- FeAl (space group Cmcm, orthorhombic): HSE06 hybrid DFT density of states within about 0.2 eV of the Fermi energy 0.223 states/eV per atom, electron spin polarization in an energy window around E$_F$ -15.35 %, largest single-site spin moment (m$_{max}$) 2.768 μ_B [observed: FeAl (Pm-3m): ordered moment = 0 μB (for Fe)]
- Hf$_2$ZrVN$_4$ (space group Pmm2, orthorhombic), lattice parameters set to Hf$_2$ZrTaN$_4$ values: r2SCAN meta-GGA density of states within about 0.2 eV of the Fermi energy 0.464 states/eV per atom
- Ta$_2$Pb (space group I4/mmm, tetragonal), ε$_{biax}$ = -3.6% in the (110) plane, all other strains zero: PBEsol+SOC density of states within about 0.2 eV of the Fermi energy 0.400 states/eV per atom, average electron speed at the Fermi level 4.673 10⁵ m/s
- Ta$_2$CuPdAl$_2$ (space group C2/m, monoclinic): AM05 density of states within about 0.2 eV of the Fermi energy 0.675 states/eV per atom